Calculated properties

Crystal  Symmetry  Method  Average volume per atom [Å3/atom]  lab value
PuThBr6  No. 148  r2SCAN+U  37.5  -
Na2MnBr2Cl2  Cmmm  r2SCAN+U+rVV10  25.1  -
Al3Ru4Cr  No. 123  r2SCAN  13.2  -
CdPbOS  No. 186  r2SCAN  21.8  -
MoW2V  No. 123  r2SCAN  15.1  -
CaSn3Cl8  R-3m  r2SCAN+rVV10  28.6  -
InZnYCa  No. 99  r2SCAN  25.4  -
VCaBaF7  No. 14  r2SCAN+U  14.3  -
Zn4Au5Mn  No. 123  r2SCAN  15.8  -
TiBa4Sb4  No. 137  r2SCAN+rVV10  40.2  -
AlSr2LiSi2  No. 72  r2SCAN  23.9  -
Al3Sr2O6F  No. 2  r2SCAN  13.7  -
Cu2Pd8Rh  No. 12  r2SCAN  14.3  -
CrRbP2Se2S5  No. 5  r2SCAN+rVV10  25.0  -
Ru3MgSr4O12  No. 229  r2SCAN  12.2  -
Bi2S3  C2/m  r2SCAN+rVV10  27.0  Bi2S3 (Pnma): volume = 25.36 Å³/atom (diffraction)
silver chromium disulfide  No. 160  r2SCAN  18.3  volume = 17.93 Å³/atom (4 K, diffraction)
Zn4AgCu3  No. 123  r2SCAN  13.2  -
WNa3O4F  No. 62  r2SCAN  14.8  -
Ir3Mg  No. 65  r2SCAN  14.4  -
NaAg2NiCl6  P1  r2SCAN+U  22.4  -
VNb2Te4Se2  No. 156  r2SCAN+rVV10  25.9  -
LiIn2PaTe4  P2/m  r2SCAN+rVV10  31.8  -
Ir8Ru  No. 139  r2SCAN  14.1  -